Computed values

- NiSi2 (Fm-3m, cubic), (111) surface plane, 15.7 Å slab: PBE work function φ 4.6 eV; vs experiment: NiSi2 (Fm-3m): work function 5.03 eV
- HfSn3S8 (P1, triclinic), V_S^× center (site 1 of 8), simulation box of 48 atoms: PBE calculated largest energy gap near the Fermi level 0.284 eV, calculated ε(lowest unoccupied) − ε(highest occupied) 0.000 eV
- GeSi5 (P-3m1, trigonal), Bi_Ge center, 1 out of 8: r²SCAN (remark: doubtful: it includes the strain energy of another functional's geometry) energy of substitution 1.9 eV
- SnSi2 (P3m1, trigonal): PBEsol a 4.106 Å, c-axis length 10.08 Å
- half-Heusler LiCdAs (F-43m), (110) surface, 11.2 Å film: HSE06 calculated bandgap 1.0 eV
- Ti3CoPd2Ge3 (Amm2, orthorhombic): r²SCAN (remark: doubtful: it includes the strain energy of another functional's geometry) ΔH_f -0.6 eV atom⁻¹
- GaAlO3 (R-3, rhombohedral): PBE0@PBE calculated bandgap 6.3 eV; vs experiment: GaAlO3 (alloy, R-3c): band gap 6.45 eV (film, XPS energy-loss onset)
- β-NaFeO2-type MgSiN2: PBEsol cell volume per atom 11 Å3/atom
- rock-salt ZrN (Fm-3m): rev-vdW-DF2 DOS within ~0.2 eV of E_F 0.328 states/eV per atom, average Fermi velocity 10.34 10⁵ m/s
- theta-TaN (P-6m2, hexagonal), (11-20) surface plane, 8.8 Å slab: r²SCAN work function φ 4.6 eV; vs experiment: TaN (phase not stated): work function 4.3 eV (film, approximate, gate metal)
- SnWO5 (Pmma, orthorhombic): rev-vdW-DF2 a 3.873 Å, unit-cell parameter b 3.721 Å
- SrRuO3 (Cmcm), neutral Ru vacancy, 30-atom cell, from the pure elements: PBE E_f 2.5 eV
- KBi4O6I (P6/mmm, hexagonal): RPBE calculated bandgap 2.0 eV
- MgAl2Si2, (11-20) film, film thickness ~8 Å, plane indexed on the ordered lattice, Tl replacing the outermost Al atoms: HSE06 calculated bandgap 0.0 eV
- TiSnAs2Te2 (Imm2), (100) surface, 3.6 Å film: PET-OMAD-S (machine-learned potential) surface energy σ 0.5 J m⁻²
- ordered Sc0.5In0.5N (P3m1, trigonal), (11-20) surface plane, 5.3 Å slab: PBEsol calculated bandgap 0.9 eV
- NbW3S2Se6 (P3m1, trigonal), Te_Se center (site 1 of 6), 1 out of 18: r2SCAN+D3(BJ) energy of substitution 0.9 eV
- YTaW4 (F-43m, cubic): PBEsol ΔH_f 0.1 eV atom⁻¹
- Cu3AgI4 (P-43m, cubic), Cd_Ag center, 1 out of 4: PBEsol total magnetic moment per cell 0.926 μ_B, maximum local spin moment 0.169 μ_B
- CdCl2-type NiCl2, Se_Cl center, doped with 4.17% selenium and biaxially strained by -2% in the (0001) plane: rev-vdW-DF2 a 3.380 Å, c-axis length 17.20 Å, mean dopant–neighbour distance over the 3 closest atoms 2.375 Å, change in average atomic volume 0.022 %
- Pb, (0001) film, approximately 15 Å thick, with Sn on the outermost Pb sites: PBE mean nearest-neighbor separation 3.388 Å, shortest interatomic distance between a substituted site and the remainder of the film 3.359 Å
- rhombohedral SbI3, sheet, 2-layer stack: r2SCAN+D3(BJ) cleaving energy 0.2 J m⁻²
- HfPt3Se8 (P2/m): PBE DOS within ~0.4 eV of E_F 0.207 states/eV per atom
- AlInGa6Sb6As2 (Imm2): PET-MAD-S 1.6 (machine-learned potential) cell volume per atom 28 Å3/atom
- SnPtS4 (Imma, orthorhombic), (110) surface plane, 10.2 Å slab: PBEsol mean nearest-neighbor separation 2.369 Å, slab thickness between the outermost nuclei 8.538 Å, minimum nearest-neighbour distance 2.284 Å
- GeSi2N4 (P2_1/m, monoclinic), Si_Ge^× center, relative to the pure elements, supercell of 28 atoms: PBE E_f -2.4 eV
- Ga2AlP2As (P3m1, trigonal), (11-20) surface plane, 5.9 Å slab: PBE surface energy σ 0.8 J m⁻²
- TiGaAl (I-4m2, tetragonal), Ni_Al center (next to 8 Al and 4 Ti), 1 out of 8: MACE-MPA-0 (machine-learned potential) energy of substitution -0.2 eV
- CoCuSn2 (P-3m1, trigonal), (10-10) surface plane, 3.4 Å slab: PBEsol (remark: doubtful) DOS within ~0.2 eV of E_F 1.032 states/eV per atom
- NbVO5 (Cc, monoclinic), Vac_V^× center, relative to the pure elements, supercell of 28 atoms: PBE E_f 10.5 eV
- Al3As2Sb (Imm2, orthorhombic), (010) surface plane, 18.6 Å slab: HSEsol VBM depth below vacuum 5.3 eV
- rhombohedral Sb2Se3, sheet, 1L nanosheet: HSE06 calculated direct gap E_g,dir 1.225 eV; vs experiment: bulk Sb2Se3 (orthorhombic, Pnma): smallest direct gap 1.17 eV (298 K)